Computed values

We ran HSE on rhombohedral AgLaSeTe (space group R-3m) and found that its calculated smallest direct gap is 2.291 eV. We ran HSE on the (100) tetragonal LiO2RbZn surface (space group I-4m2) (5.2 Å film) and found that its calculated smallest direct gap is 2.290 eV. When monoclinic Al2InSb3 (space group Cc) is calculated with HISS+SOC, the calculated smallest direct gap is 1.622 eV. We ran HSE12 on the (101) tetragonal Ca3Ga2O6 surface (space group I4/mmm) (7.4 Å film) and found that its calculated smallest direct gap is 4.195 eV. We ran HSEsol+SOC on a (11-20) film of RaO (about 12 Å thick, with Ba for the outermost Ra) and found that its calculated smallest direct gap is 2.095 eV. When the (11-20) trigonal B2GaP2Sb surface (space group P3m1) (7.2 Å film) is calculated with HSE, the calculated smallest direct gap is 1.284 eV. We ran r2SCAN+D3(BJ)-ATM on a 2D sheet of monoclinic Br6Ca2Hg (space group C2/m) (3 layers) and found that its calculated smallest direct gap is 2.531 eV. When the (010) monoclinic AgCdInS3 surface (space group Cm) (8.1 Å film) is calculated with HISS, the calculated smallest direct gap is 2.747 eV. We ran HSEsol on a 2D sheet of monoclinic FInSe (space group C2/m) (2 layers) and found that its calculated smallest direct gap is 2.491 eV. When Tl2CdGeS4 (space group I-42m) is calculated with HSE, the calculated smallest direct gap is 1.592 eV. We ran HISS+SOC on orthorhombic HgTe3Zn2 (space group Imm2) and found that its calculated smallest direct gap is 1.320 eV. We ran WC on the (101) tetragonal InTe surface (space group I4/mcm) (8.1 Å film) and found that its calculated smallest direct gap is 0.547 eV. When bulk InTe (I4/mcm) is measured, the band gap is 0.22 eV (polycrystal, optical absorption). When a 2D sheet of triclinic BBe2H3O5 (space group P1) (1 layer) is calculated with HSE12s, the calculated smallest direct gap is 5.019 eV. When the (001) monoclinic HgPb2S3 surface (space group C2/m) (12.0 Å film) is calculated with HSE, the calculated smallest direct gap is 2.013 eV. When monoclinic AsCs2Tl (space group P2_1/m) is calculated with HSE12s, the calculated smallest direct gap is 0.418 eV. We ran sX-LDA on orthorhombic CuHfS3Tl (space group Cmcm) and found that its calculated smallest direct gap is 1.501 eV. When the (010) surface of K2PbSeTe (space group P21/m) (9.0 Å film) is calculated with HSE, the calculated smallest direct gap is 2.414 eV. We ran r²SCAN on the (010) monoclinic Al3GaN2P2 surface (space group Cm) (8.6 Å film) and found that its calculated smallest direct gap is 1.511 eV. When the (11-20) hexagonal TeZn surface (space group P6_422) (9.2 Å film) is calculated with HSE, the calculated smallest direct gap is 1.341 eV. As measured, bulk TeZn (cubic, F-43m) has a band gap of 2.26 eV (300 K). When the (10-10) trigonal Al5N6Sc surface (space group P31m) (4.8 Å film) is calculated with GW (G0W0@r2SCAN), the calculated smallest direct gap is 4.430 eV. We ran mBEEF on a 2D sheet of monoclinic S2Se2TiZr (space group P2/m) (2 layers) and found that its calculated smallest direct gap is 0.339 eV. We ran HSE03 on the (10-10) hexagonal CdMgS3Zn surface (space group P6_3mc) (3.4 Å film) and found that its calculated smallest direct gap is 2.180 eV. When a (110) surface slab of ordered Hg0.5Zn0.5S (about 8 Å thick (on the ordered crystal's own axes)) is calculated with DFT-LDA, the calculated smallest direct gap is 1.417 eV. We ran r2SCAN+D3(BJ)-ATM on the (110) monoclinic Ag2SrTe2 surface (space group C2/c) (9.7 Å film) and found that its calculated smallest direct gap is 1.375 eV.